Calculated properties

PET-MAD-S 1.6 (machine-learned potential) gives ordered Ge₀.₅₆₂₅Si₀.₄₃₇₅ [Pm] a cell volume per atom of 22 Å³ per atom.
PET-MAD-S 1.6 (machine-learned potential) predicts that ZrNbC₂ [R3̄m] ([0001] axis strained uniaxially by +0.75%) has a cell volume per atom of 12 Å³ per atom.
Experiment gives Ag2PbP2O7 (P-1) a volume of 14.17 Å³/atom (diffraction). SevenNet-l3i5 (machine-learned potential) gives Ag₂PbP₂O₇ [P1̄] a cell volume per atom of 15 Å³ per atom.
LAK gives Sr₂HfZrO₆ [P4/mmm] a cell volume per atom of 14 Å³ per atom.
PBE gives Ba₂HfTiO₆ [Fm3̄m] a cell volume per atom of 14 Å³ per atom.
MACE-MPA-0 (machine-learned potential) gives Pt₃Cu [Pmmm] ([001] axis strained uniaxially by +1.2%) a cell volume per atom of 15 Å³ per atom.
LAK predicts that Ti₂CN [P4/mmm] has a cell volume per atom of 10 Å³ per atom.
PBE+D3(BJ) predicts that SnReSe₄ [P3̄m1] has a cell volume per atom of 22 Å³ per atom.
MACE-MPA-0+D3(BJ) (machine-learned potential) predicts that GaAl2BN4 [P-6m2] (remark: doubtful: it relaxed to a cell whose proportions differ from the given one's by over 8%) has a cell volume per atom of 11 Å³ per atom.
PBEsol predicts that Fe₂MnNi₂ [I4mm] (remark: doubtful) has a cell volume per atom of 11 Å³ per atom.
As measured, unstrained SrTiO3 (Pm-3m) has a volume of 11.91 Å³/atom (diffraction). PW91 predicts that cubic SrTiO₃ [Pm3̄m] ([110] axis strained uniaxially by -1%) has a cell volume per atom of 12 Å³ per atom.
SevenNet-0 (machine-learned potential) gives Mg₂CdZnTe₄ [P3m1] (P3m1 ordered phase, 40% dissimilar pairs) a cell volume per atom of 34 Å³ per atom.
r2SCAN gives AgCuI₂ [P3m1] a cell volume per atom of 31 Å³ per atom.
PET-OMat-S (machine-learned potential) gives TaVIr2 [P4/mmm] a cell volume per atom of 15 Å³ per atom.
PET-OMAD-S+D3(BJ) (machine-learned potential) gives Ga₂AlP₃ [P3m1] a cell volume per atom of 20 Å³ per atom.
PBEsol predicts that Co₆Pd [C2/m] ((100)-plane biaxial strain: -1%) has a cell volume per atom of 11 Å³ per atom.
Experimentally, unstrained InGaO3 (P63/mmc) has a volume of 11.42 Å³/atom (diffraction). PBEsol predicts that InGaO₃ [R3c] ([112̄0] axis strained uniaxially by -0.8%) has a cell volume per atom of 11 Å³ per atom.
PET-OMAD-S+D3(BJ) (machine-learned potential) gives ordered Sn₀.₅Ge₀.₅N [Ima2] ((001)-plane biaxial strain: +1%) a cell volume per atom of 14 Å³ per atom.
PBE+D3(BJ) gives WMo₃S₆Se₂ [Pm] a cell volume per atom of 18 Å³ per atom.
PET-OMat-S (machine-learned potential) predicts that ordered Mg₀.₅Cd₀.₅Se [P3m1] (P3m1 ordered phase, 38% dissimilar pairs) has a cell volume per atom of 28 Å³ per atom.
PET-OMat-S (machine-learned potential) gives SnGe₂Te₃ [P3̄m1] ((0001)-plane biaxial strain: -2%) a cell volume per atom of 28 Å³ per atom.
PBE predicts that NaW₇ [P4̄m2] ((110)-plane biaxial strain: +1.5%) has a cell volume per atom of 17 Å³ per atom.
LAK predicts that W2MoGeSi5 [Cm] has a cell volume per atom of 14 Å³ per atom.
PET-OMAD-S (machine-learned potential) predicts that ordered W₀.₅Mo₀.₅O₃ [P4mm] has a cell volume per atom of 14 Å³ per atom.